Computed values

According to PBEsol, Zr2ZnAl in Cmmm has an a of 6.024 angstrom, a unit-cell parameter b of 8.026 angstrom, a lattice parameter c of 3.023 angstrom, a crystallographic density Dx of 6.243 g/cm^3 and a mean nearest-neighbour (NN) spacing of 2.929 angstrom.

At the HSE06 level, Hg₂AgBSe₂S₂ in Pmn2₁, no. 31 shows a highest Γ-point phonon frequency of the simulation cell of 669.0 cm^-1 and a formation energy referenced to the Pmn21 phases of AgHg₂BS₄ and AgHg₂BSe₄ of -5.855 meV/atom.

According to r2SCAN+rVV10, zinc diarsenide (ZnAs₂) in P3̄m1, no. 164 (remark: doubtful) has a mean density of states in a window of roughly ±0.4 eV centred on EF of 0.381 states/eV per atom.

At the HSE06 level, zinc blende magnesium telluride shows a calculated smallest direct gap of 3.263 eV. In the lab, MgTe (F-43m) shows a band gap of 3.6 eV.

According to SevenNet-0 (machine-learned potential), Ca2Pd4SiGeAs2 in Amm2 has a lowest ω_opt(Γ) (< 0 if imaginary) of 26.80 cm^-1.

According to PBEsol, ordered CaAuAs₀.₅P₀.₅ in Cm, no. 8 has a mean density of states in a window of roughly ±0.4 eV centred on EF of 0.260 states/eV per atom, a highest Γ-point phonon frequency of the simulation cell of 344.3 cm^-1 and a formation energy referenced to the P6̄m2 phases of CaAuAs and CaAuP of -0.039 meV/atom.

According to HLE17, ScInN2 in Pmn21 has a calculated smallest direct gap of 2.114 eV.

At the r2SCAN level, ScAlF6 in Fm-3m (remark: without LO-TO splitting) shows a highest phonon wavenumber at q = 0 (without LO–TO splitting) of 686 cm^-1.